Within r2SCAN meta-GGA, Na3NiF6 [P21/c] is found to have an elastic shear modulus of 24 GPa and a tensile modulus of 63 GPa.
Within r2SCAN meta-GGA, Hf2Ni5N [P-3] is found to have an atomic volume of 12.3 Å³/atom.
Within r2SCAN+rVV10, FeOCl-type ZrNBr is found to have an atomic volume of 21.5 Å³/atom. Measurements on ZrNBr (Pmmn) find a volume of 21.37 Å³/atom (diffraction).
CuAs2 [P2_1/c] was studied in r2SCAN meta-GGA, where its calculated band-gap energy equals 0.63 eV.
Ag3InHfO5 [P4mm] was studied in r2SCAN meta-GGA (remark: the magnetic order is undecided), where its net spin moment equals 0.07 Bohr magnetons per atom.
Gd2Ni2O5 [Pna2_1] was studied in r2SCAN+U, where its formation energy equals -2.46 eV/atom.
CrNiSi2 [C2/m] was studied in r2SCAN meta-GGA, where its net spin moment equals 0.00 Bohr magnetons per atom.
Within HSE06 hybrid DFT, LiMgVO4 [Cmcm] is found to have a calculated band-gap energy of 5.06 eV. Experimentally, it has a band gap of 3.43 eV (powder, UV-Vis diffuse reflectance).
PdZrO3 [C2] was studied in r2SCAN meta-GGA, where its calculated band-gap energy equals 0.17 eV.
Within r2SCAN+rVV10, La2Ni2Se5 [Pnma] is found to have a net spin moment of 0.00 Bohr magnetons per atom.
PtAl4Ge5 [Cmcm] was studied in r2SCAN meta-GGA, where its formation energy equals -0.28 eV/atom.
Within r2SCAN meta-GGA, SrReO3 [Cmc21] is found to have a largest atomic magnetic moment of 1.17 μ_B and a saturation magnetization of 0.00 T.